Compound; Symmetry; System; Method; Remark; Result; experiment
Li2Pb2S3; R-3m; -; HSE06+D3; -; "theoretical direct band gap 1.68 eV; theoretical density 5.96 g cm⁻³; ΔE vs. competing phases 35 meV/atom"; -
CrB-type ZrAl(041); -; -; r2SCAN; -; work function φ 4.2 eV; -
Hf2V3Co(12-32); R-3m, no. 166; treated as non-magnetic; r2SCAN; -; surface energy γ 2.7 J m⁻²; -
Zn16Ge8Si7CN32; P1, no. 1; -; r²SCANh; -; magnetic moment per atom 0.0 μ_B/atom; -
SrGaP; Pnma; (001) surface; r2SCAN; -; work function φ 2.2 eV; -
Lu8Y7ScO24; P-3m1, no. 164; -; r²SCAN0; -; theoretical band gap Eg 5.8 eV; -
RbSb; P21/c; -; r²SCAN+rVV10; -; E_form -0.6 eV per atom; RbSb (P212121): formation enthalpy -100 kJ/mol (298.15 K, National Bureau of Standards selected value)
Ca3Bi2Ge3O12; P21/m; -; HSE06; -; theoretical band gap Eg 4.3 eV; -
Ti6ZnSb(20-21); P-6m2, no. 187; -; r2SCAN; -; surface energy γ 1.6 J m⁻²; -
RbAg2In3; Cmcm; -; r2SCAN; -; atomic volume 27 A^3/atom; -
Hg8Zn3CoTe12; P1, no. 1; -; r²SCAN+rVV10; -; "G 16 GPa; elastic modulus (E) 44 GPa"; -
Y2Ru2Al(001); Immm, no. 71; -; r2SCAN; -; work function φ 2.3 eV; -
Ag2HgGeSeS3; P1, no. 1; -; HSE06; -; theoretical band gap Eg 1.6 eV; -
La17YSc6O36(-111); P1, no. 1; -; r2SCAN; may be polar; surface energy γ 1.1 J m⁻²; -
pyrite-type nickel diphosphide; -; He_i; r2SCAN; -; "binding energy of a single interstitial He atom -3.25 eV; relaxation volume Ω_rel of an interstitial helium atom 6.8 Å^3; net cell magnetic moment change ΔM for one added He atom 0.00 μB"; -
TmCuW2O8; P2/c, no. 13; -; r2SCAN; -; ε∞ (r2SCAN) 6.40; -